[G0W0@HSE06] cristobalite-type boron orthophosphate, based on the r2SCAN crystal structure: calculated bandgap energy = 11.68 eV
[revPBE+D3] gamma-Ag2WO4 [Fd-3m] (remark: D3 may have made this false): a = 9.406 Å; vs experiment: a = 9.35 Å (powder)